DFT results

TaNbN$_{2}$ (P$\bar{3}$m1) by PET-OMAD-S (machine-learned potential) → lowest optical phonon at the zone centre (negative if imaginary) 148.3 cm⁻¹
gallium monosulfide, substitutional germanium impurity at the gallium site in a sheet, 1 of 18 replaced by PBEsol → work function 4.2 eV
SnGe$_{2}$Te$_{3}$ (Cm), (010) surface, 6.5 Å thin film by PW91 → theoretical smallest direct gap 0.605 eV
PtNiSi$_{2}$ (Pmn2$_{1}$), (100) surface, 10.6 Å thin film by PBEsol → work function 4.9 eV
Al2PAs (P3m1), neutral H interstitial, 36-atom cell by PBE → theoretical widest gap near the Fermi level 1.776 eV, theoretical gap between filled and empty levels 0.000 eV
SnSi$_{2}$Ge$_{3}$ (P3m1), substitutional gallium impurity at the tin site, 1 of 4 replaced by optB88-vdW → density of states within about 0.4 eV of the Fermi level 0.113 states/eV per atom
TiTaC$_{2}$ (R$\bar{3}$m), (11$\bar{2}$0) surface, 9.4 Å thin film by PBE → mean distance to the nearest neighbour 2.134 Å, distance between the film's outermost nuclei 7.785 Å, shortest distance between two atoms 2.058 Å
NbWTe3S, sheet by WC (remark: doubtful) → density of states within about 0.4 eV of the Fermi level 0.533 states/eV per atom
GaAl2As2Sb (P3m1), neutral Ga vacancy, 24-atom cell by PBEsol → mean outward shift of the defect site's first shell of neighbours -0.303 Å, largest shift of a host atom 0.604 Å
GaAlO$_{3}$ (R32), neutral interstitial fluorine atom, 40-atom host supercell by PBEsol → largest shift of a host atom 0.227 Å
rock-salt TiC (Fm-3m), (001) surface, 13.0 Å film by PBEsol (remark: doubtful: it includes the strain energy of another functional's geometry) → surface energy 1.9 J/m2; vs experiment: TiC (Fm-3m): mean surface energy 1.19 J/m² (face)
In$_{5}$P$_{3}$As$_{2}$ (Cm), neutral phosphorus-site vacancy (site 2 of 2), 30-atom host supercell by r2SCAN (remark: doubtful: the moment doesn't fit the electron count, so bands are partly filled on this k-mesh) → theoretical widest gap near the Fermi level 0.401 eV, theoretical gap between filled and empty levels 0.000 eV; vs experiment: In5P3As2 (alloy, F-43m): band gap 0.93 eV (film, 4 K, photoluminescence)
B6P (R-3m), S substituting for P, 1 in 4 by r2SCAN → theoretical widest gap near the Fermi level 1.022 eV, theoretical gap between filled and empty levels 0.467 eV; vs experiment: undoped B6P (rhombohedral, R-3m): band gap 3.4 eV (298 K, indirect)
ullmannite-type PdSbS by PBE → density of states within about 0.4 eV of the Fermi level 0.401 states/eV per atom
NbSSe (P$\bar{3}$m1), two-dimensional (2D) nanosheet, layer count 1 by vdW-DF-cx (remark: doubtful) → work function 5.9 eV
aluminium nitride (F$\bar{4}$3m), (110) surface, 9.3 Å thin film by r²SCAN+rVV10 → electron affinity 2.8 eV; vs experiment: AlN (wurtzite, P63mc): electron affinity 1.9 eV (298 K)
Al$_{3}$InSb$_{4}$ (P$\bar{4}$3m), substitutional arsenic impurity at the antimony site, 1 of 16 replaced by MACE-MPA-0 (machine-learned potential) → substitution energy -0.3 eV
MoSeTe (P2$_{1}$/m), two-dimensional (2D) nanosheet, layer count 1 by LDA (remark: doubtful: it includes the strain energy of another functional's geometry) → energy of formation -0.4 eV/atom
MgZnSe$_{2}$ (Cm) by revTPSS → theoretical widest gap near the Fermi level 2.100 eV, theoretical gap between filled and empty levels 2.100 eV
Ca$_{4}$SiGe$_{7}$ (R3m) by PET-OMat-S (machine-learned potential) → bulk modulus 48 GPa
gamma-molybdenum monocarbide, (11$\bar{2}$0) surface, 7.2 Å thin film by PBE → density of states within about 0.2 eV of the Fermi level 0.473 states/eV per atom
MgScGaO$_{4}$ (R3m), neutral scandium-on-magnesium antisite defect, relative to the pure elements, supercell of 28 atoms by PBEsol → defect formation energy -0.4 eV
Al$_{2}$PSb (R3m) by HSE06 → theoretical smallest direct gap 1.132 eV
Ta3TiC4 (P4/mmm), Zr substituting for Ti, 1 in 4 by PBEsol → density of states within about 0.4 eV of the Fermi level 0.299 states/eV per atom